r²SCAN gives NpCuPO (No. 129) an energy of formation of -1.90 eV per atom.
r²SCAN predicts that Na2BaF4 (No. 62) has a net moment of 0.00 μB per atom.
r²SCAN gives Dy3CoGaS7 (No. 173) a volume of 20.3 Å³ per atom.
a Pourbaix diagram (r2SCAN+D4, with tabulated energies of ions and oxides) predicts that monoclinic molybdenum ditelluride has a share of its atoms other than O and H that dissolve or leave as gas at pH 0 and 0 V of 33 % and a volume of the solids with oxygen that it turns into at pH 0 and 0 V, over its own of 0.0.
r2SCAN+rVV10 gives Nd2HgO4 (No. 12) a shear modulus of 45 GPa and a Young's modulus of 120 GPa.
r2SCAN+U gives Fe4SiO5(PO4)F (I-4m2) an energy of formation of -2.21 eV per atom.
r2SCAN+rVV10 gives MgMnSi (No. 129) a volume of 16.5 Å³ per atom.
r2SCAN+U+rVV10 predicts that MgMnWBr7 (No. 3) has a largest atomic moment of 4.53 μB, a magnetisation of 0.00 T and a lead of parallel spins over the best other order of -1.3 meV per magnetic atom.
HSE gives potassium tetrafluoronickelate(II) (No. 139) a volume of 15.2 Å³ per atom. In the lab, it shows a volume of 15.06 Å³/atom (diffraction).
r2SCAN+rVV10 gives Cs3Pd2Pb10 (No. 38) a density of 6.77 g/cm³, an energy above competing phases of 88 meV/atom, a cohesive energy of 3.01 eV/atom and a states at Fermi level of 0.35 per eV per atom.
r²SCAN gives Mn3Co2Si3 (No. 193) a density of 6.41 g/cm³, an energy above competing phases of 57 meV/atom, a cohesive energy of 4.52 eV/atom and a states at Fermi level of 0.36 per eV per atom.
HSE predicts that Pt2ThO4 (No. 88) has a calculated band gap of 1.91 eV.
r2SCAN+U+rVV10 predicts that Rb5Fe3Cl12 (No. 1) has a largest atomic moment of 4.04 μB, a magnetisation of 0.00 T and a lead of parallel spins over the best other order of -2 meV per magnetic atom.
r²SCAN gives Rh2Be (No. 139) a net moment of 0.00 μB per atom.
HSE gives K2CaC4 (No. 224) a calculated least direct gap of 4.61 eV.
r²SCAN predicts that PrNi5 (No. 191) has a volume of 13.8 Å³ per atom. As measured, it has a volume of 14.17 Å³/atom (diffraction).
r²SCAN predicts that germanium nitride (No. 164) has a density of 5.79 g/cm³, an energy above competing phases of 84 meV/atom and a cohesive energy of 4.48 eV/atom. In experiments on Ge3N4 (phase not stated), the density is 5.25 g/cm³ (300 K).
HSE predicts that NaLaO2 (C2/c) has a calculated band gap of 5.12 eV.
HSE predicts that ScNbO3(TeO3) (P3) has an energy of formation of -2.30 eV per atom.
r²SCAN predicts that LaTaOs4Ge3 (No. 107) has an energy of formation of -0.33 eV per atom.
r²SCAN predicts that Li2AgF4 (No. 14) has a volume of 11.2 Å³ per atom.
r²SCAN predicts that AcCrAsH (No. 129) has an energy of formation of -0.89 eV per atom.
HSE gives LiMo3NS5 (No. 8) a calculated least direct gap of 1.28 eV.
r²SCAN gives Rb2Li3MnS4 (Ibam) an energy of formation of -1.31 eV per atom.
GGA-PBE predicts that terbium metaborate (No. 146) has a bulk modulus of 163 GPa.
r2SCAN+U gives Mn5O8 (R-3m) an energy of formation of -1.77 eV per atom.
r2SCAN+U+rVV10 gives TiVBr2Cl2 (No. 13) a volume of 24.2 Å³ per atom.
r²SCAN gives Ra3Cd2O3S2 (No. 160) a density of 6.73 g/cm³, an energy above competing phases of 21 meV/atom and a cohesive energy of 4.02 eV/atom.
r²SCAN gives BiCuOTe (P4/nmm) a net moment of 0.00 μB per atom.
r2SCAN+rVV10 predicts that CoCO2Br2 (No. 122) has a calculated least direct gap of 1.92 eV.
r²SCAN gives BaMn(CO3)2 (R-3c) a calculated least direct gap of 3.26 eV.
r2SCAN+rVV10 predicts that K4MgP2 (No. 166) has a calculated band gap of 0.84 eV.